Computed values

With GGA-PBE, we obtain for K$_{2}$O$_{6}$WZr (space group P4/mmm) (remark: without LO-TO splitting) a maximum zone-center phonon frequency (no LO-TO splitting) of 793 cm-1. With GGA-PBEsol, we obtain for Hf$_{3}$La$_{4}$O$_{12}$ (space group R$\bar{3}$) a calculated bandgap of 4.25 eV. Calculations on L11 CuNi with GGA-PBE yield a Fermi velocity averaged over the Fermi surface of 3.416 10⁵ m/s and a highest spin moment of any atom of 0.168 Bohr magnetons. In experiments on BiO2 (P21/m), the volume is 23.80 Å³/atom (298 K, diffraction). Calculations on BiO2 (space group P42/mnm) with GGA-PBEsol yield a mean atomic volume of 15.4 Å³ per atom. Calculations on Ge$_{2}$Sc$_{2}$Se$_{2}$Te$_{3}$ (space group Cm) with GGA-PBEsol yield a calculated density of 5.533 g/cc, a mean distance to the closest neighbouring atom of 2.716 Å, a lattice parameter along the a axis of 12.75 Å, a b of 5.684 Å, a cell length c of 8.994 Å and an interaxial angle β in the conventional cell of 134.4 °. Calculations on RuCu3 (space group R-3m) with PET-OMat-S (machine-learned potential) yield an arithmetic mean of the Voigt and Reuss shear moduli of 68.79 GPa, a Young's modulus E in the Hill approximation of 181.7 GPa, an elastic constant C$_{11}$ of 295.5 GPa, an elastic constant C$_{12}$ of 133.7 GPa, an elastic constant C$_{13}$ of 97.83 GPa and an elastic constant C$_{33}$ of 276.2 GPa. Calculations on a 2D sheet of gallium(III) arsenide with GFN1-xTB (tight binding) yield a softest optical mode frequency at q = 0 (negative if unstable) of -64.65 cm-1. Calculations on Rb2NaInF6 (space group Fm-3m) with r2SCAN meta-GGA yield a calculated bandgap of 6.43 eV.